Calculated properties

GST124 [I-4m2, No. 119] | DFT-r2SCAN | volume per atom 31.8 Å³/atom
BiLiO2 [P6_3/mmc, No. 194] | WC | directionally averaged hole effective mass (harmonic mean) 1.715 m_e
Pt2Rh [P-3m1, No. 164], under biaxial strain of +0.75% in the (0001) plane | DFT-PBE (remark: without LO-TO splitting) | maximum zone-center phonon frequency (no LO-TO splitting) 197 cm-1
rock-salt aluminum nitride, under biaxial strain of -4.5% in the (110) plane | MEAM (force field) | total energy per atom referenced to zero strain 87.17 meV/atom | average in-plane stress (tensile positive) -40.89 GPa
TiZr3O8 [Pmm2, No. 25] | SevenNet-0 (machine-learned potential) | formation enthalpy -3.22 eV/atom
BiFeLa2O6 [R-3, No. 148] | CHGNet 0.3.0 (machine-learned potential) (remark: not the ground state; without LO-TO splitting) | maximum zone-center phonon frequency (no LO-TO splitting) 485 cm-1
PdCoMn [I4mm, No. 107] | PET-OMat-S (machine-learned potential) (remark: without LO-TO splitting) | maximum zone-center phonon frequency (no LO-TO splitting) 237 cm-1
In2SeS [R3m, No. 160], [0001] axis strained uniaxially by -0.75% | PBE+D3(BJ) | volume per atom 27.6 Å³/atom
10H-ZnS [P63mc], at 4.5 GPa | DFT-PBE | volume per atom 19.0 Å³/atom [experiment: ZnS (10-layer polytype, P63mc) at ambient pressure: volume 19.76 Å³/atom (diffraction)]
InSc3N4 [R-3m, No. 166], [1-100] axis strained uniaxially by +1.5% | CHGNet 0.3.0 (machine-learned potential) | total energy per atom referenced to zero strain 1.457 meV/atom | applied uniaxial stress (σ > 0 for tension) 2.651 GPa
potassium bismuthate [Pm-3m, No. 221], constrained to the KNbO3 lattice | DFT-PBEsol (remark: doubtful) | mean density of states in a window of roughly ±0.2 eV centred on E_F 0.180 states/eV per atom
SnW2S6 [P3m1, No. 156], shear strain of +6.75% between the [1-100] and [11-20] directions | PBE+D3(BJ) | mean density of states in a window of roughly ±0.2 eV centred on E_F 0.089 states/eV per atom | total energy per atom referenced to zero strain 19.71 meV/atom | τ 4.888 GPa